Calculated properties

- Ag2 Cd1 Si1 Te4 in I-42m: r²SCAN+rVV10 A({001})/A_total from the Wulff construction 17.5 %
- Cu1 O6 Y3 in Ia-3: r2SCAN meta-GGA site magnetic moment (max.) 0.97 Bohr magnetons, magnetic polarization J 0.00 T, energy by which FM order is favored over the best competing order -1 meV per magnetic atom
- In1 Mo3 S3 in P6_3/m: r2SCAN meta-GGA magnetic moment per atom 0.00 μB/atom
- F32 Lu1 Ni4 Y7 in Cm: r²SCAN+U B0 85 GPa
- Ge2 Pt2 Th1 in P4/nmm: r2SCAN meta-GGA volume 19.1 A^3/atom
- Nb5CuB2 in I4/mcm, (001) surface: r2SCAN meta-GGA surface energy per unit area 2.32 J m⁻²
- LiCu6Al3 in P21/m, (010) surface, slab: large: BEEF-vdW, on RPBE's structures S adsorption energy (BEEF-vdW) -1.56 eV
- Nb6OsPd in Pm-3, (110) surface: r2SCAN meta-GGA work function φ 3.91 eV
- Al15 Ba2 Ca2 in R-3m: DFT (PBEsol) computed VBM–CBM gap 0.00 eV
- Mg2 O3 Zn1 in P-3m1: r²SCAN, without spin-orbit coupling, over all directions me* 0.35 m_e
- Cu3 Ga1 In2 Se6 in C2, molybdenum substituting for copper (Mo_Cu): a hydrogen-like model (on r²SCAN's band mass) (remark: a hydrogen-like estimate) donor ionization energy 0.01 eV
- Cd8 Hg3 Os1 Te12 (101) surface in P1: r²SCAN+rVV10 (remark: may be polar) surface energy per unit area 0.38 J m⁻²
- CuTi4V7O28 in P1: HSE06 hybrid DFT computed minimum direct band gap 1.95 eV
- Ag1 Cu1 Sn1 Te4 Zn1 in I-4: HSE06 hybrid DFT computed VBM–CBM gap 0.96 eV
- zinc orthosilicate phase IV, carriers: electrons: HSE06 hybrid DFT minimum vertical separation between the two lowest conduction bands near the CBM (HSE06, up to 5 eV) 1.56 eV
- Al2Te3 in Cc, (10-1) surface: band alignment in G0W0 (on r²SCAN's bands) G₀W₀ ionisation potential (IP) 6.37 eV, G0W0 electron affinity of the most stable surface 3.80 eV
- PbBiVO5 in P-1, neutral O vacancy, O-rich: r2SCAN meta-GGA formation energy E_f 3.61 eV
- Bi3 In5 S12 in P-1: HSE06 hybrid DFT magnetic moment per atom 0.00 μB/atom
- Fe7 Mn6 in R-3m: r²SCAN, with faces that a learned potential relaxed and DFT didn't 5 nm particle formation energy from slabs optimized with a machine learning potential rather than DFT 0.263 eV/atom
- Cu1 Ge1 In1 Se4 in I-4: r²SCAN+rVV10 formation energy -0.44 eV/atom
- P2 S6 Sb1 Tl1 in P2_1: the study of doping limits (r²SCAN+rVV10, against HSE06's band edges) p-type Fermi-level pinning energy above the valence-band maximum 0.60 eV
- N4 Sc1 Zr4 in C2/m, neutral nitrogen-site vacancy (V_N), at the N-rich extreme: r2SCAN meta-GGA formation energy E_f 4.07 eV
- N5 Zr8 in P-4m2: DFT (PBEsol) formation energy -1.53 eV/atom
- orthorhombic platinum monosilicide (101) surface: DFT-LDA work function φ 5.27 eV [expt.: PtSi (Pnma): work function 5.4 eV (approximate mid-value of reported values)]
- gadolinium orthochromite in Pnma: r2SCAN meta-GGA volume 11.2 A^3/atom [expt.: volume 11.13 Å³/atom (diffraction)]
- LN-type zinc metatitanate: a search for hops corrected in HSE06 (with a learned potential, which alone relaxed some or all structures) HSE06-calculated migration energy Em of Cu_i along the easiest route 0.2 eV
- Cr1 Pd6 Te2 in I-4m2: r2SCAN meta-GGA volume 19.1 A^3/atom
- tetrasodium orthosilicate in P-1: r²SCAN+rVV10 magnetic moment per atom 0.00 μB/atom
- Cu1 Mn1 Ni1 O4 (110) surface in P4_322: r²SCAN+U surface energy per unit area 1.14 J m⁻²
- C2 Ho1 K1 O6 in C2/c: r2SCAN meta-GGA formation energy -2.34 eV/atom
- aluminium monoxycarbide in R-3m, magnesium at an interstitial site (Mg_i): the study of a defect (r²SCAN, against HSE06's band edges) ΔHf of the defect at EF = E_VBM + Eg/2 in its most favorable growth limit 4.40 eV, interstitial E_f at EF = Eg/2 (elemental chemical potential) 3.70 eV
- antifluorite magnesium methanide: r²SCANh computed VBM–CBM gap 1.58 eV